First-principles data

We ran PET-OMat-S (machine-learned potential) on tetragonal NbNiAl2 (space group I-4m2) and found that its lowest optical phonon at the zone centre (negative if imaginary) is 140.4 cm⁻¹. Experimentally, unstrained AlCl3 (C2/m) has a refractive index of 1.56 (at 589 nm). When monoclinic aluminium chloride (space group C2/m) (-0.5% uniaxial strain along [010]) is calculated with PBE+D3(BJ), the lowest optical phonon at the zone centre (negative if imaginary) is 114.1 cm⁻¹, the mean electronic relative permittivity is 3.112 and the long-wavelength refractive index (mean over directions) is 1.764. When hexagonal manganese selenide (space group P63/mmc) is calculated with PBEsol (remark: not the ground state), the density of states at the Fermi level is 0.551 states/eV per atom, the mean Fermi velocity is 4.026 10⁵ m/s, the spin polarisation near the Fermi level is 11.35 % and the largest spin moment on one atom is 3.922 μB. We ran PBEsol on Sr3MgPtO6 (space group R-3c) and found that its calculated band gap is 2.54 eV. We ran LDA on D023 hafnium trialuminide (+1% uniaxial strain along [001]) and found that its density of states within about 0.2 eV of the Fermi level is 0.273 states/eV per atom. When rhombohedral La2FeAlO6 (space group R-3) is calculated with PBE, the largest spin moment on one atom is 3.979 μB. When Sc5AlN6 (space group C2/m) (+2% biaxial strain in the (001) plane) is calculated with PBE, the lattice constant a is 10.12 Å, the lattice constant b is 4.559 Å, the lattice constant c is 6.251 Å, the density is 4.096 g/cm³, the mean distance to the nearest neighbour is 2.181 Å and the shortest distance from Sc to its first shell of neighbours is 2.187 Å. When a two-dimensional crystal of ZrAsBr (+1% biaxial strain in its plane) is calculated with PBE (remark: doubtful), the ionization energy is 6.26 eV. When MnI2 (space group C2/m) (+0.8% uniaxial strain along [010]) is calculated with rev-vdW-DF2, the longest distance from Mn to its first shell of neighbours is 2.890 Å and the mean transverse strain is -0.207 %. When a two-dimensional crystal of HfSnS4 is calculated with PBE, the lowest optical phonon at the zone centre (negative if imaginary) is 37.28 cm⁻¹. We ran GFN1-xTB (tight binding) on rhombohedral SnGe (space group R3m) (+2% biaxial strain in the (0001) plane) and found that its volume is 29.4 Å³ per atom. When IrPdSi2 (space group Pmm2) is calculated with PBE (remark: without LO-TO splitting), the highest zone-center phonon is 360 cm⁻¹. When tetragonal CoNiSi2 (space group P4/mmm) is calculated with PBE, the formation energy is -0.35 eV per atom. When rhombohedral InGaSe2 (space group R3m) is calculated with LDA, the shear modulus (Hill average) is 18.03 GPa, the Young's modulus (Hill average) is 45.18 GPa, the elastic constant C11 is 84.78 GPa, the elastic constant C12 is 25.04 GPa and the elastic constant C13 is 13.31 GPa. We ran PBEsol on tetragonal AgLiCuS2 (space group I-4m2) and found that its volume is 15.6 Å³ per atom. When hexagonal LaYH6O6 (space group P-6) (-1.2% biaxial strain in the (0001) plane) is calculated with r2SCAN, the volume is 9.2 Å³ per atom. We ran MACE-MPA-0 (machine-learned potential) on orthorhombic Ti2PdAu (space group Pmm2) and found that its volume is 16.3 Å³ per atom. We ran AM05 on monoclinic Ga2GeSiO7 (space group Cm) and found that its volume is 11.1 Å³ per atom. Experimentally, MgZn2O3 (alloy, P63mc) has a band gap of 3.99 eV (film, optical transmission). When monoclinic MgZn2O3 (space group Cm) is calculated with PBE0@PBE, the calculated band gap is 3.86 eV. We ran PBE on NbCu (space group Pm-3m) (remark: doubtful) and found that its density of states within about 0.2 eV of the Fermi level is 0.637 states/eV per atom. We ran AM05 on B1 lithium hydride and found that its calculated band gap is 2.79 eV. When orthorhombic BaCaPI (space group Pmm2) is calculated with PBEsol+D3(BJ), the calculated smallest direct gap is 0.991 eV. Experiment gives LaCo5 (P6/mmm) an ordered moment of 1.76 μB (for Co, 293 K, time-of-flight neutron powder diffraction). We ran rVV10 on CaCu5-type LaCo5 (space group P6/mmm) and found that its density of states within about 0.2 eV of the Fermi level is 1.617 states/eV per atom, its spin polarisation near the Fermi level is -78.00 % and its largest spin moment on one atom is 1.434 μB. We ran PBEsol on cubic Co3Fe (space group Pm-3m) (on the lattice of Pt3Fe) and found that its lowest optical phonon at the zone centre (negative if imaginary) is 75.72 cm⁻¹.